Computed values

Within PBE0@PBE, wurtzite ZnTe (P63mc) is found to have a computed E$_{gap}$ of 2.67 eV. As measured, ZnTe (P63mc) has a band gap of 2.3 eV (nanostructure, micro-photoluminescence of single nanowires at room temperature). SnTi$_2$Ba$_3$O$_9$ (#35) (+2.4% axial strain in the [010] direction) was studied in DFT-HSE06, where its computed direct gap E$_g$,dir equals 3.916 eV. AlFeLa$_2$O$_6$ (#123) was studied in DFT-PBE, where its D(E) averaged from about 0.2 eV below to about 0.2 eV above E$_F$ equals 0.261 states/eV per atom and its spin polarisation near the Fermi level equals -58.53 %. CuPt$_2$Co$_5$ (#156) (biaxially strained by +1% in the (0001) plane) was studied in DFT-PBEsol, where its D(E) averaged from about 0.2 eV below to about 0.2 eV above E$_F$ equals 0.911 states/eV per atom, its spin polarisation near the Fermi level equals -62.09 %, its highest spin moment of any atom equals 1.861 μ_B and its direction-averaged in-plane stress σ$_{ip}$ (positive for tension) equals 4.532 GPa. Within DFT-PBEsol, Al$_3$PAs$_2$ (#119) is found to have a lowest optical phonon frequency at Γ (imaginary shown as negative) of 88.37 cm^-1. ordered TiTa$_{0.5}$Nb$_{0.5}$Ru$_2$ (#47) was studied in DFT-PBE (remark: without LO-TO splitting), where its highest phonon wavenumber at q = 0 (without LO–TO splitting) equals 287 cm^-1. Within DFT-PBEsol, InGeSbTe4 (I-4m2) (at 4 GPa) is found to have a D(E) averaged from about 0.2 eV below to about 0.2 eV above E$_F$ of 0.360 states/eV per atom. Within optB86b-vdW, ordered In$_{0.5}$Al$_{0.5}$N (#156) (cell parameters taken from GaAlN$_2$) is found to have a directionally averaged hole effective mass (harmonic mean) of 0.606 m_e. Within DFT-PBE, Hf$_2$SiC (#123) is found to have a density ρ of 10.37 g/cc, a mean nearest-neighbor separation of 2.508 Å, an a of 3.547 Å, a c of 5.056 Å and an average of the 6 shortest interatomic distances from the Hf site of 2.515 Å. ordered Mg$_{0.25}$Cd$_{0.5}$Hg$_{0.25}$Te (#6) (-2.25% axial strain in the [010] direction) was studied in DFT-PBEsol, where its longest Hg bond length in the first coordination shell equals 2.823 Å and its average Poisson strain equals 0.770 %. Within r²SCAN+rVV10, SbVSe4 (P-6m2) (remark: doubtful) is found to have a DOS at E$_F$ of 0.334 states/eV per atom. Within r²SCAN+D3(BJ), tetragonal magnesium fluoride (biaxially strained by -1.2% in the (001) plane) is found to have a static relative permittivity of 5.1. In the lab, unstrained MgF2 (P42/mnm) shows a static permittivity of 5.5. ordered Sn$_{0.125}$Ge$_{0.625}$Si$_{0.25}$ (#160) (biaxially strained by -0.75% in the (0001) plane) was studied in PET-OMAD-S (machine-learned potential), where its V/N equals 23.1 Å3/atom. CuBr$_2$ (copper(II) bromide) (#123) was studied in PBE+D3(BJ) (remark: doubtful), where its D(E) averaged from about 0.2 eV below to about 0.2 eV above E$_F$ equals 0.605 states/eV per atom. Al$_2$GaYN$_4$ (#8) was studied in AM05, where its computed E$_{gap}$ equals 2.18 eV. GeBiSbSe$_4$ (#119) (at a pressure of 3 GPa) was studied in DFT-PBEsol, where its a equals 5.629 Å, its c equals 11.07 Å, its density ρ equals 6.808 g/cc, its mean nearest-neighbor separation equals 2.753 Å, its shortest Se nearest-neighbour distance equals 2.670 Å and its longest Se bond length in the first coordination shell equals 2.866 Å. Within DFT-PBE, Pb$_6$SiO$_8$ (#186) is found to have an average electron effective mass of 0.38 m_e. Within PET-OMat-S (machine-learned potential), Ti$_3$TaSi$_4$ (#47) is found to have a Voigt–Reuss–Hill shear modulus of 52.48 GPa and a Young's modulus E in the Hill approximation of 140.0 GPa. Within DFT-r2SCAN, Ga$_6$Y (#221) is found to have a density ρ of 4.216 g/cc, a mean nearest-neighbor separation of 2.561 Å, an a of 5.846 Å and an average of the 5 shortest interatomic distances from the Ga site of 2.476 Å. PbAg$_4$SrO$_4$ (#5) was studied in DFT-HSE06, where its computed direct gap E$_g$,dir equals 3.045 eV. In$_2$O$_3$ (indium oxide) (#152) (biaxially strained by -0.5% in the (11$\bar{2}$0) plane) was studied in DFT-r2SCAN, where its strain energy E$_s$ equals 0.627 meV atom⁻¹ and its direction-averaged in-plane stress σ$_{ip}$ (positive for tension) equals -1.356 GPa. NaBiPb2O6 (P4mm) was studied in DFT-PBE, where its average electron effective mass equals 0.30 m_e. NbIrS (#31) was studied in DFT-r2SCAN (remark: doubtful: it includes the strain energy of another functional's geometry), where its ΔE$_f$ equals -0.54 eV per atom. Within DFT-PBE, Co$_6$MoTa (#123) (remark: doubtful) is found to have a net spin moment of 0.13 Bohr magnetons per atom. MoHfO$_5$ (#31) was studied in HSE06@PBE, where its computed direct gap E$_g$,dir equals 2.422 eV. An ultrathin sheet of ordered W$_{0.5}$Mo$_{0.5}$S$_2$ (-2% in-plane uniaxial strain perpendicular to the shortest lattice vector) was studied in DFT-r2SCAN, where its ionization potential (IP) equals 6.00 eV. Within DFT-PBEsol, TaTiO$_4$ (#115) (at a pressure of 4 GPa) is found to have a V/N of 9.9 Å3/atom. CdSnS$_2$ (#123) was studied in rVV10, where its ΔE$_f$ equals -0.60 eV per atom. NbTiSr$_2$O$_6$ (#123) (biaxially strained by -2% in the (001) plane) was studied in DFT-PBE (remark: doubtful: the k-mesh, or the interpolation on it, may be too coarse), where its D(E) averaged from about 0.2 eV below to about 0.2 eV above E$_F$ equals 0.195 states/eV per atom. h-BN (P63/mmc) (-0.75% biaxial strain in the (0001) plane) was studied in rev-vdW-DF2, where its a equals 2.491 Å, its c equals 6.540 Å, its density ρ equals 2.345 g/cc, its mean nearest-neighbor separation equals 1.438 Å, its shortest B nearest-neighbour distance equals 1.438 Å and its longest B bond length in the first coordination shell equals 1.438 Å. In the lab, unstrained BN (hexagonal (layered), P63/mmc) shows a = 2.504, c = 6.661 Å. In the lab, unstrained BN (hexagonal, h-BN, P63/mmc) shows a density of 2.279 g/cm³ (X-ray density). B2 RuAl (Pm-3m) was studied in DFT-PBE, where its ΔE$_f$ equals -0.64 eV per atom. In experiments on it, the formation enthalpy is -120 kJ/mol. Within DFT-PBE, RuNiBi2 (P-3m1) is found to have a V/N of 20.6 Å3/atom.